Computed values

formula; space group; case; functional; remark; result; lab value
MnPtGa; F4̄3m; -; DFT (r2SCAN); not the ground state; "electronic density of states near the Fermi level (within about 0.2 eV) 0.647 states/eV per atom; mean magnitude of the group velocity on the Fermi surface 5.431 10⁵ m/s; spin polarization ratio near the Fermi energy -40.37 %; max. atomic spin moment m_s 4.065 μB"; -
lanthanum aluminium oxide; I4/mcm; +1% axial strain in the [001] direction; RPBE; -; "strain-induced change in total energy 0.577 meV atom⁻¹; uniaxial stress (+ tensile, − compressive) 2.098 GPa"; -
V₂FeNiS₂; Pm; -; PET-OMat-S (machine-learned potential); -; average volume per atom 12.8 Å3/atom; -
chalcopyrite magnesium silicon nitride; -; -; PBE0; -; computed lowest direct bandgap 5.680 eV; MgSiN2 (Pna21): smallest direct gap 6.35 eV (film, optical transmittance)
Ti₄NbN₅; R3̄m; -; PET-MAD-S 1.6 (machine-learned potential); -; average volume per atom 9.8 Å3/atom; -
HNiO2; C2/m; -; r2SCAN+rVV10; doubtful: it includes the strain energy of another functional's geometry; formation enthalpy -1.10 eV/atom; HNiO2 (phase not stated): formation enthalpy -391.2 kJ/mol, or -1.014 eV/atom (298 K)
SiO2; P6222; at 6 GPa; DFT (PBEsol); -; "density 2.509 g/cm³; average nearest-neighbor distance ⟨d_NN⟩ 1.602 Å; minimum distance from Si to any other atom 1.602 Å"; SiO2 (β-quartz, P6222) at ambient pressure: density 2.533 g/cm³
titanium orthosilicate; I4₁md; -; DFT (PBEsol); -; hole effective mass m_h* harmonically averaged over directions 1.554 m_e; -
Na₃CaBiSe₄; P4̄3m; -; HSE06@PBE; -; computed lowest direct bandgap 2.527 eV; -
ZrPtS₂Se₂; P2/m; -; r2SCAN+D3(BJ)-ATM; -; average volume per atom 22.6 Å3/atom; -
Ga₂PAs; P3m1; at 4.5 gigapascals; DFT (PBEsol); -; "cell length a 3.839 Å; cell length c 6.342 Å; density 5.032 g/cm³; average nearest-neighbor distance ⟨d_NN⟩ 2.341 Å; minimum first-shell distance around Ga 2.323 Å; longest center-to-vertex distance in the Ga coordination polyhedron 2.410 Å"; -
Ta2NbC3; P-6m2; -3% uniaxial strain along [0001], other dimensions held; DFT (PBEsol); doubtful: the k-mesh, or the interpolation on it, may be too coarse; "strain-induced change in total energy 27.08 meV atom⁻¹; uniaxial stress (+ tensile, − compressive) -24.54 GPa"; -